intermetallic CoGa3 [P4_2/mnm, tetragonal]; DFT-HSE06; cell volume per atom 15.3 Å3/atom; vs measured: volume 15.64 Å³/atom (diffraction)
Ca4Ag3Ge [R-3m], at 4.5 GPa; DFT-r2SCAN; cell volume per atom 22.6 Å3/atom